PBE+D3(BJ) predicts that a 2D sheet of silver monoiodide-IV (3 monolayers) has an IP of 5.5 eV.
DFT-LDA gives the (11-20) surface of KCaCO3F (P-6m2) (5.2 Å film) an IP of 5.9 eV.
rVV10 predicts that a 2D sheet of MoPtS3Se (Pm) (1 monolayer) (remark: doubtful) has an IP of 5.8 eV.
DFT-LDA predicts that a NaYAsBr(11-20) slab (R3m) (8.2 Å thick layer) has an IP of 4.5 eV.
r2SCAN+D3(BJ)-ATM gives a tetragonal strontium titanium trioxide(100) slab (I4/mcm) (11.1 Å thick layer) an IP of 6.5 eV. When SrTiO3 (cubic perovskite, Pm-3m) is measured, the ionisation energy is 7.5 eV ((001) face, photoelectron spectroscopy).
PBE+D3(BJ) predicts that a 2D sheet of ordered InSe0.5S0.5 (Cm) (1 monolayer) (remark: doubtful) has an IP of 6.1 eV.
DFT-LDA gives a 2D sheet of GeBi2Te4 (R-3m) (1 monolayer) an IP of 5.4 eV.
DFT-LDA predicts that a 2D sheet of GeSb2S2Te2 (R3m) (1 monolayer) (remark: doubtful) has an IP of 5.7 eV.
HSE06@PBE gives an AlBN2(11-20) slab (R3m) (4.3 Å thick layer) an IP of 5.7 eV.
DFT-LDA predicts that a rocksalt caesium fluoride(110) slab (12.6 Å thick layer) has an IP of 5.5 eV.
hybrid DFT (HSE06) gives a 2D sheet of Bi4O4Cl3Br (Amm2) (1 monolayer) an IP of 8.1 eV.
DFT (PBE) gives a CuPt-ordered In0.5Ga0.5Sb(11-20) slab (8.9 Å thick layer) an IP of 4.5 eV.
DFT-LDA gives a sheet of GaS (P-6m2) (2 layers) an IP of 5.9 eV. When GaS (P63/mmc) is measured, the ionisation energy is 6.5 eV.
PBE+D3(BJ) predicts that the (11-20) surface of Zn2SSe (R3m) (7.8 Å film) has an IP of 5.8 eV.
DFT (PBE) predicts that an In3P2As(100) slab (I-4m2) (6.4 Å thick layer) has an IP of 5.1 eV.
DFT (PBEsol) gives a KGdO2(11-20) slab (R-3m) (3.5 Å thick layer) an IP of 3.4 eV.